Computed values

orthorhombic TaNb2BiO10 (space group Amm2, #38), neutral O vacancy defect (site 2 of 6), 28-atom supercell | PBEsol | calculated widest gap near the Fermi level 1.548 eV | calculated gap between filled and empty levels 1.548 eV
trigonal Al6P5N (space group P31m, #157), neutral H interstitial, 36-atom supercell | PBE | largest shift of a host atom 0.179 Å
(110) orthorhombic Fe3NiB2 surface (space group Fmm2, #42), 5.3 Å thick film | LDA | surface energy 3.21 J/m2
monoclinic Si2GeN4 (space group P21/m, #11) | PET-OMat-S+D3(BJ) (machine-learned potential) | energy of mixing from Si3N4 and Ge3N4 in the P63/m structure 8.097 meV/atom
In2TeSe (space group P63mc) | r²SCAN+D3(BJ) | lattice constant a 4.173 Å | lattice constant c 17.53 Å
CuAu-ordered Al0.5Ga0.5N | GW (G₀W₀@PBE) | calculated band gap 4.32 eV
(001) monoclinic Au4Cu surface (space group C2/m, #12), 5.8 Å thick film | PBEsol | density of states within about 0.2 eV of the Fermi level 0.312 states/eV per atom
zinc-blende AlP (space group F-43m) | PBE0 | calculated widest gap near the Fermi level 2.985 eV | calculated gap between filled and empty levels 2.985 eV; vs lab value: band gap = 2.5 eV (300 K)
monoclinic InGa4AlN6 (space group Cm, #8), neutral N self-interstitial, 36-atom supercell | r2SCAN | net spin moment of the cell 1 μB | largest spin moment on one atom 0.255 μB
monoclinic ordered HfS0.5Se1.5 (space group Pm, #6), two-dimensional crystal, number of layers: 3 | r²SCAN+rVV10 | hole mass (harmonic mean over directions) 0.210 m_e
rocksalt TiN (space group Fm-3m, #225) | PW91 | density of states within about 0.4 eV of the Fermi level 0.411 states/eV per atom
SrSbBr (space group Fdd2), (100) surface, 4.9 Å film | SevenNet-0 (machine-learned potential) (remark: doubtful: the cells may differ in a second way, such as a distortion that only some of them made, so their differences needn't come from the stated change) | surface energy -0.12 J/m2
bcc Ta, substitutional Au atom, 1 out of 32 | PBEsol | substitution energy -0.38 eV
(010) orthorhombic CaH2 surface, 7.1 Å thick film | PET-OMat-S (machine-learned potential) | surface energy 0.64 J/m2
orthorhombic ScCoSn (space group Fmmm, #69), Ni-for-Co substitution, dopant: Ni, 12.5% | PBE | density of states within about 0.4 eV of the Fermi level 0.968 states/eV per atom | spin polarisation near the Fermi level 9.43 % | net spin moment of the cell 1.53 μB | largest spin moment on one atom 0.129 μB
monoclinic YNbO4 (space group P21, #4), Hf-for-Y substitution, 1 out of 4 | PW91 (remark: doubtful: the moment doesn't fit the electron count, so bands are partly filled on this k-mesh) | net spin moment of the cell 0.565 μB | largest spin moment on one atom 0.135 μB
TiNbMo2 (space group Imm2) | LDA | formation energy -0.15 eV/atom
Li2SiO3 (space group Cmc21), neutral Li vacancy, 48-atom cell | PBEsol+D3 | calculated widest gap near the Fermi level 5.147 eV | calculated gap between filled and empty levels 0.000 eV
(010) monoclinic ordered In0.6Ga0.4As surface (space group Cm, #8), 4.2 Å thick film | PBE | ionization energy 5.14 eV
TiO2-II (space group Pbcn), (001) surface, 7.3 Å film | PBE+U | ionization energy 6.39 eV; vs lab value: TiO2 (P42/mnm): ionisation energy = 7.36 eV (single crystal, (001) face, photoelectron spectroscopy)
trigonal ordered In0.5Ga0.5S (space group P-3m1, #164), two-dimensional crystal, number of layers: 2 | r²SCAN+D4 | ionization energy 6.13 eV
α-Ga2O3 (space group R-3c, #167) | PBEsol | highest zone-centre vibration of the computed cell 669.7 cm⁻¹
(100) orthorhombic AgCuS surface (space group Cmcm, #63), 5.8 Å thick film | LDA | calculated smallest direct gap 1.685 eV; vs lab value: bulk AgCuS (room-temperature orthorhombic (beta), Cmc21): band gap = 1.25 eV (powder, 300 K, diffuse reflectance)
damiaoite (PtIn2), neutral In vacancy defect, 24-atom cell, In-rich growth conditions | PBEsol | formation energy 1.83 eV